Task: estimate the r²SCAN+rVV10 result for trigonal IrNaS2 [P-3m1].
Answer: atomic volume 18 Å^3/atom

Task: estimate the r2SCAN meta-GGA result for tetragonal GaNaS2 [I4/mcm].
Answer: atomic volume 20 Å^3/atom

Task: estimate the r²SCAN+rVV10 result for K3SrPd [P-3m1].
Answer: atomic volume 56 Å^3/atom

Q: What does PBEsol, from the optical spectrum give for orthorhombic AlPd3 [Cmcm] (wavelength: 532, thickness: 10)?
A: The plasma frequency ω_p of the free electrons is 5.02 eV.

Task: estimate the r2SCAN meta-GGA result for tetragonal gallium orthoarsenate (GaAsO4) [I-42m].
Answer: ρ 4.61 g/cm³ and cohesive energy 4.37 eV per atom
Experimentally, GaAsO4 (hexagonal, P3121) has a density of 4.2 g/cm³.

Q: What does r²SCAN+D3 give for monoclinic barium diazenide (BaN2) [C2/c]?
A: The frequency of the softest optical mode at the Brillouin-zone center is 91 1/cm and the maximum zone-center phonon frequency without the nonanalytic correction is 1613 1/cm.

Task: estimate the HSE06 hybrid DFT result for orthorhombic BaIS2Sb [Cmcm].
Answer: calculated energy gap 1.9 eV

Task: estimate the r2SCAN meta-GGA result for trigonal AgGaO6Se2 [P-3m1] (temperature: 300).
Answer: LTC in the direction of easiest heat flow at 300 K from the phonon Boltzmann equation at the r2SCAN level 1.81 W/mK, lattice thermal conductivity along the least conductive direction at 300 K (BTE, r2SCAN) 0.54 W/mK, max/min LTC anisotropy at 300 K (DFT-r2SCAN + BTE) 3.34, isotopically pure average lattice thermal conductivity at 300 K (r2SCAN, BTE) 1.39 W/mK, average frequency-normalised phonon linewidth at 300 K (Boltzmann transport, r2SCAN) 7.6 % and coherence fraction κ_C/(κ_P + κ_C) at 300 K from r2SCAN BTE calculations 23 %

Task: estimate the PBEsol, harmonic result for K3NaCl4 [Pm-3m] (element: Na).
Answer: lowest Γ-point optical phonon frequency (PBEsol, negative if imaginary) 13 1/cm, PBEsol maximum zone-center phonon frequency without the nonanalytic term 171 1/cm, lowest phonon frequency at cell-doubling q-points (PBEsol, negative if imaginary) -28 1/cm, most negative phonon frequency (PBEsol, 0 if no imaginary modes) -28 1/cm and PBEsol highest phonon frequency ω_max 219 1/cm

Q: What does r²SCAN, of the electrons alone, at long wavelengths give for rhombohedral sodium tribromide (NaBr3) [R-3m]?
A: The index of refraction (n) is 1.916 and the optical birefringence is 1.003.

Task: estimate the r²SCAN+rVV10 result for AlCrO3 [R-3].
Answer: ρ 4.67 g/cm³, signed distance to the hull of all other phases (positive above) 17 meV/atom and cohesive energy 6.12 eV per atom

Q: What does Boltzmann equation in PET-MAD, on a structure that the potential relaxed and DFT didn't give for monoclinic Br4CdLa2S2 [C2] (temperature: 300)?
A: The proportion of lattice thermal conductivity due to interband phonon tunnelling at 300 K (Boltzmann transport, machine-learned interatomic potential) is 11 %, the 4ph share of the total scattering rate of heat-carrying phonons at 300 K (phonon BTE with an ML potential) is 11 % and the MFP below which phonons contribute 50% of κ_lat at 300 K (ML potential, BTE) is 8.6 nm.

Task: estimate the r²SCAN, of the electrons alone, at long wavelengths result for K2OSeCl4 [P4mm].
Answer: index of refraction (n) 1.698 and optical birefringence 0.196

Q: What does r²SCAN+U give for delafossite silver chromium dioxide [R-3m]?
A: The magnetic moment is 0.0 Bohr magnetons per atom.

Task: estimate the rev-vdW-DF2 result for PbMgSe2 [R-3m].
Answer: ρ 6.48 g/cm³ and signed distance to the hull of all other phases (positive above) 37 meV/atom

Q: What does Boltzmann equation in r²SCAN give for baddeleyite-type TiO2 [P21/c] (temperature: 300)?
A: The average lattice thermal conductivity at 300 K (r2SCAN) is 9.6 W/mK, the lattice thermal conductivity along the least conductive direction at 300 K (BTE, r2SCAN) is 9.09 W/mK, the max/min LTC anisotropy at 300 K (DFT-r2SCAN + BTE) is 1.11, the average frequency-normalised phonon linewidth at 300 K (Boltzmann transport, r2SCAN) is 1.8 % and the coherence fraction κ_C/(κ_P + κ_C) at 300 K from r2SCAN BTE calculations is 7 %.
In experiments on TiO2 (rutile, P42/mnm), the thermal conductivity is 8.4 W/(m K) (300 K).

Q: What does r²SCAN+rVV10 give for monoclinic potassium diiodoargentate(I) (KAgI2) [C2/c]?
A: The atomic volume is 38 Å^3/atom.

Q: What does r²SCAN+rVV10 give for Tl3SbS3 [R3m] (remark: without LO-TO splitting)?
A: The top zone-centre optical mode is 306 1/cm.
As measured, it has a highest zone-centre phonon of 326 cm⁻¹ (powder, 77 K, infrared absorption).

Q: What does r2SCAN meta-GGA give for Cs2ZrAsF3 [P3m1]?
A: The ε_inf is 4.39, the min. optical phonon freq. is -59 1/cm, the wavenumber of the highest vibrational mode at the Brillouin zone center with TO–LO splitting is 533 1/cm, the refractive index for light polarised along the slowest principal axis is 2.54 and the largest principal component of the Born dynamical charge on zirconium is 9.51 e.

Q: What does r2SCAN meta-GGA give for orthorhombic CaF6Sr2 [Immm]?
A: The atomic volume is 15 Å^3/atom.

Task: estimate the HSE06 hybrid DFT result for tetragonal AsMg3NaSi [P4/nmm].
Answer: calculated minimum vertical gap between the valence and conduction bands 1.10 eV, ρ 2.48 g/cm³ and signed distance to the hull of all other phases (positive above) 0 meV/atom

Q: What does r2SCAN meta-GGA give for tetragonal Ga5Li3Si2 [P-4m2]?
A: The atomic volume is 17 Å^3/atom.

Task: estimate the r2SCAN meta-GGA result for ZnCl2 [I-42d] (no spin).
Answer: formation enthalpy -1.4 eV per atom
When ZnCl2 (α, I-42d) is measured, the formation enthalpy is -415.3 kJ/mol (298 K).

Q: What does DFT (PBEsol) give for Mg6PdCd2 [P-62m]?
A: The intrinsic resistivity at 300 K is 8 μΩ cm.

Q: What does r2SCAN meta-GGA give for rhombohedral CsHgPd3S2 [R-3m]?
A: The ρ is 6.26 g/cm³, the signed distance to the hull of all other phases (positive above) is 53 meV/atom, the cohesive energy is 3.36 eV per atom and the electronic density of states at the Fermi level N(E_F) is 0.29 per eV per atom.

Task: estimate the an independent-particle absorption spectrum (r²SCAN, shifted to HSE06's gap) result for orthorhombic LuS3Y [Pnma].
Answer: high-frequency dielectric constant ε_∞ in the independent-particle approximation 7.02, zero-frequency birefringence at the independent-particle level 0.033, long-wavelength refractive index (IPA) 2.65, spread in the absorption edge across light polarizations 0.53 eV and calculated absorption onset relative to the band gap 0.63 eV

Q: What does r²SCAN+rVV10, for the best-conducting or the mean polarisation give for rhombohedral MgS2Y [R-3m]?
A: The energy ħω_pl of the lowest plasma resonance (highest-conductivity or mean polarisation) is 2.09 eV.

Q: What does r2SCAN meta-GGA give for monoclinic BrF5Sn3 [P21/c]?
A: The formation enthalpy is -2.2 eV per atom.

Q: What does r2SCAN meta-GGA give for hexagonal Bi2OsZr6 [P-62m]?
A: The magnetic moment is 0.0 Bohr magnetons per atom.

Task: estimate the r2SCAN meta-GGA result for pyrite-type MgSe2.
Answer: magnetic moment 0.0 Bohr magnetons per atom

Q: What does DD-r²SCANH with spin-orbit coupling give for monoclinic Li10O10PbSi2 [C2/m]?
A: The excess of the smallest direct bandgap over the fundamental bandgap at the DD-r2SCANH level is 0.00 eV.

Task: estimate the r²SCAN+rVV10 result for tetragonal NaPS4Zn [I-4].
Answer: ρ 2.51 g/cm³, signed distance to the hull of all other phases (positive above) 32 meV/atom and cohesive energy 3.41 eV per atom